Computed values

[PET-MAD-S 1.6 (machine-learned potential)] ordered Ga1.5Al0.5O3 (space group Cm), biaxially strained by +3% in the (001) plane: mean atomic volume = 11 A^3/atom
[MACE-MPA-0 (machine-learned potential)] tetragonal TaRu, biaxially strained by +1% in the (001) plane: mean atomic volume = 16 A^3/atom [experimental value: unstrained TaRu (P4/mmm): volume = 15.79 Å³/atom (diffraction)]
[SCAN] HfTiB2 (space group P21/m), +1% biaxial strain in the (001) plane: electronic density of states near the Fermi level (within about 0.2 eV) = 0.478 states/eV per atom
[PBE] epsilon-iron monosilicide (remark: without LO-TO splitting): highest phonon wavenumber at q = 0 (without LO–TO splitting) = 466 1/cm [experimental value: highest zone-centre phonon = 436 cm⁻¹ (cubic B20, Raman scattering)]
[revTPSS] TaNbVN3 (space group P-6), -4.5% equibiaxial strain in (0001), other strain components zero (remark: doubtful: the k-mesh, or the interpolation on it, may be too coarse): electronic density of states near the Fermi level (within about 0.2 eV) = 0.187 states/eV per atom
[PW91] Fe2RuPd2Ni3 (space group Pmm2), +0.75% biaxial strain in the (010) plane: magnetic moment per atom = 1.2 μ_B/atom
[LDA] Ge2SbGaTe5 (space group P3m1): electronic density of states near the Fermi level (within about 0.2 eV) = 0.288 states/eV per atom
[revPBE] Sr2TiMnO6 (space group Fm-3m) (remark: doubtful: it includes the strain energy of another functional's geometry): E_f = -2.5 eV per atom
[r²SCAN] HfTiGe2Si2 (space group C2): length of lattice vector a = 5.018 angstrom, b lattice parameter = 8.609 angstrom, length of lattice vector c = 5.074 angstrom, ρ = 7.451 g/cc, mean nearest-neighbour distance = 2.624 angstrom, lattice parameter β (conventional cell) = 119.6 degrees
[PET-OMat-S (machine-learned potential)] Mo3IrO8 (space group R-3), biaxially strained by -0.8% in the (0001) plane: mean atomic volume = 11 A^3/atom
[rev-vdW-DF2] WTiSeTe3 (space group P3m1): E_f = -0.4 eV per atom
[PET-OMat-S (machine-learned potential)] MoVS3Te, two-dimensional structure, -1.2% in-plane biaxial strain: strain energy = 3.429 meV atom⁻¹, mean in-plane 2D stress (positive = tensile) = -1.506 N/m
[PBEsol] InGaAlSb3 (space group P3m1), -2.4% biaxial strain in the (0001) plane: strain energy = 12.95 meV atom⁻¹, mean in-plane stress (negative in compression) = -2.729 GPa
[PBE] C54 titanium disilicide: electronic density of states near the Fermi level (within about 0.2 eV) = 0.372 states/eV per atom
[PET-MAD-S 1.6 (machine-learned potential)] B2 nickel monoaluminide (space group Pm-3m), biaxially strained by +1.5% in the (111) plane: mean atomic volume = 12 A^3/atom [experimental value: unstrained NiAl (Pm-3m): volume = 11.96 Å³/atom (diffraction)]
[PBE] L12 trinickel silicide (remark: doubtful): electronic density of states near the Fermi level (within about 0.2 eV) = 0.480 states/eV per atom
[PBEsol] BaPbFeBiO6 (space group F-43m), collinear AFM, moments changing sign from one (111) plane to the next (remark: doubtful: the cells may differ in a second way, such as a distortion that only some of them made, so their differences needn't come from the stated change): ρ = 8.335 g/cc, mean nearest-neighbour distance = 2.068 angstrom
[PBEsol] CrMo2N3 (space group P-3m1): electronic density of states near the Fermi level (within about 0.4 eV) = 0.603 states/eV per atom
[PBEsol] ordered Na0.5Li0.5TaO3 (space group R32): ρ = 7.178 g/cc, mean nearest-neighbour distance = 2.021 angstrom, length of lattice vector a = 5.357 angstrom, length of lattice vector c = 13.62 angstrom, ⟨d⟩ from the Na site to its 12 NNs = 2.742 angstrom
[PBE0@PBE] strontium aluminum niobate (Sr2AlNbO6) (space group P4/mmm), biaxially strained by -1.6% in the (001) plane: theoretical smallest direct gap = 3.818 eV
[MACE-MPA-0 (machine-learned potential)] Nb2TiVSi4 (space group Pmm2), +2.4% axial strain in the [100] direction (remark: doubtful: it relaxed to a cell whose proportions differ from the given one's by over 8%): strain energy = 1.668 meV atom⁻¹, σ_uniaxial (tensile > 0) = 1.538 GPa
[MACE-MPA-0+D3(BJ) (machine-learned potential)] ordered GaTe0.5S0.5 (space group P-6m2) (remark: without LO-TO splitting): highest phonon wavenumber at q = 0 (without LO–TO splitting) = 292 1/cm
[r2SCAN+rVV10] Ba3ZrPb2O9 (space group P-3m1) (remark: doubtful: it includes the strain energy of another functional's geometry): E_f = -2.6 eV per atom
[PBE] SbGaAs2 (space group Cm): electronic density of states near the Fermi level (within about 0.4 eV) = 0.278 states/eV per atom
[LDA] NbCr2Si6 (space group C222), biaxially strained by -1% in the (001) plane: theoretical band gap = 0.0 eV
[PBE] GaAlNP (space group Pmm2), biaxially strained by -0.5% in the (001) plane: theoretical band gap = 0.0 eV
[PBEsol] ordered ScAl0.5Ga0.5O3 (space group R3), +2.4% equibiaxial strain in (0001), other strain components zero: strain energy = 17.41 meV atom⁻¹, mean in-plane stress (negative in compression) = 11.40 GPa
[LDA] germanium selenide (GeSe), two-dimensional structure, +0.75% uniaxial strain along the shortest lattice vector: ionization potential (IP) = 4.4 eV
[PBE+D3(BJ)] bismuth triiodide (BiI3) (space group P-31m): length of lattice vector a = 7.511 angstrom, length of lattice vector c = 6.922 angstrom, ρ = 5.792 g/cc, mean nearest-neighbour distance = 3.096 angstrom [experimental value: a = 7.5, c = 6.9 Å (bimolecular hexagonal cell, electron diffraction); BiI3 (R-3): density = 5.778 g/cm³ (293 K)]
[PBE] Hf2SiN4 (space group Cc), constrained to the Ge2SiN4 lattice: mean nearest-neighbour distance = 1.904 angstrom, ⟨d⟩ from the Hf site to its 4 NNs = 2.119 angstrom
[PBE+D3(BJ)] ordered AlTe0.25Se0.375S0.375 (space group P3m1) (remark: without LO-TO splitting): highest phonon wavenumber at q = 0 (without LO–TO splitting) = 464 1/cm
[optB88-vdW] InGaO3 (space group R3c): mean atomic volume = 12 A^3/atom [experimental value: InGaO3 (P63/mmc): volume = 11.42 Å³/atom (diffraction)]